First-principles data

We ran HISS on trigonal Ni2Fe7 in P-31m, no. 162 and found that its computed band gap is 0.0 eV. We ran DFT-r2SCAN on orthorhombic ZnCu2I4 in Fmm2, no. 42 and found that its density is 5.300 g/cm³, its mean distance to the nearest neighbour is 2.615 Å, its lattice constant a is 8.583 Å, its lattice constant b is 8.585 Å, its lattice constant c is 11.91 Å and its mean distance from the Zn site to its 4 nearest neighbours is 2.632 Å. We ran DFT-r2SCAN on Bi2Mo2O7 in Fd-3m and found that its volume is 13 Å³ per atom. When La2Ga2ZnCd in P-3m1 is calculated with r²SCAN+rVV10, the density of states within about 0.4 eV of the Fermi level is 0.649 states/eV per atom. When Zr4NbC4 in I4/m is calculated with WC, the density of states within about 0.2 eV of the Fermi level is 0.474 states/eV per atom. We ran rev-vdW-DF2+U on triclinic C10H24Cu2N4O8 in P-1, no. 2 (at 2 GPa) (remark: not the ground state; doubtful) and found that its hole mass (harmonic mean over directions) is 2.466 m_e. When orthorhombic Ga3V2Si in Fdd2, no. 43 is calculated with DFT-PBEsol, the volume is 16 Å³ per atom. We ran DFT-PBEsol on hexagonal Ni3Ti3Si2Ge in P-6, no. 174 and found that its formation energy is -0.8 eV per atom. We ran DFT-r2SCAN on α-PbO2-type SnO2 ((100)-plane biaxial strain: -4.5%, cell clamped out of plane) and found that its onset of strong absorption (10 per μm) is 4.852 eV, its reflectance at 589 nm is 10.66 %, its refractive index at 589 nm is 1.969, its extinction coefficient at 589 nm is 0.000, its refractive index at 193 nm is 2.206 and its extinction coefficient at 193 nm is 0.352. When unstrained SnO2 (P42/mnm) is measured, the refractive index is 2.1. We ran GLLB-SC on monoclinic Ga2Si2O7 in C2/m, no. 12 ([001] axis strained uniaxially by -3.6%) and found that its computed smallest direct gap is 6.348 eV. When triclinic CaSrTeO5 in P1, no. 1 is calculated with DFT-PBEsol, the computed band gap is 1.9 eV. When Cr2Rh3 in I4/mmm (+4.5% shear strain between [110] and [001]) is calculated with DFT-r2SCAN, the density of states within about 0.2 eV of the Fermi level is 0.927 states/eV per atom, the energy relative to the unstrained cell is 13.62 meV/atom and the shear stress is 7.431 GPa. We ran PBEsol+D3 on triclinic Ga2MgSSe3 in P1, no. 1 ([001] axis strained uniaxially by +2%) and found that its volume is 24 Å³ per atom. We ran DFT-PBEsol on tetragonal Pt5W in P4/mmm, no. 123 (at 20 GPa) and found that its volume is 14 Å³ per atom. We ran rev-vdW-DF2 on orthorhombic Mo3W2Ta3 in Pmmm, no. 47 (biaxially strained by -1% in the (001) plane) and found that its computed band gap is 0.0 eV. When rhombohedral Ga2In2Sc3N7 in R3m, no. 160 is calculated with MACE-MPA-0 (machine-learned potential), the volume is 11 Å³ per atom. When tetragonal Fe3Ta2Nb in P4/mmm, no. 123 is calculated with DFT-r2SCAN, the magnetic moment is 0.5 μB per atom. We ran AM05 on Si in Pm-3m (+2.25% biaxial strain in the (001) plane) (remark: doubtful: the k-mesh, or the interpolation on it, may be too coarse) and found that its volume is 16 Å³ per atom. Experimentally, unstrained Si (Fd-3m) has a volume of 20.02 Å³/atom (diffraction). We ran rev-vdW-DF2 on monoclinic SiH4 in C2/c, no. 15 (at 8 GPa) and found that its computed smallest direct gap is 4.858 eV. When hexagonal ZrO (biaxially strained by +1% in the (0001) plane) is calculated with BLYP, the density of states within about 0.2 eV of the Fermi level is 0.077 states/eV per atom, the energy relative to the unstrained cell is 2.593 meV/atom and the mean in-plane stress, positive in tension is 2.856 GPa. We ran DFT-r2SCAN on hexagonal V4C2InSn in P-6m2, no. 187 (remark: doubtful: the average over energy may be far from the value at the Fermi level itself, and can even change the other way) and found that its density of states within about 0.2 eV of the Fermi level is 0.728 states/eV per atom. We ran DFT-HSE06 on RbScGaF7 in Amm2 and found that its median energy of the optical transitions is 15.76 eV. We ran DFT-HSE06 on monoclinic Al5ScIn2N8 in Cm, no. 8 and found that its computed band gap is 3.2 eV. We ran MACE-MPA-0 (machine-learned potential) on Zr2MnIr2CuAl2 in Fmm2 and found that its volume is 16 Å³ per atom.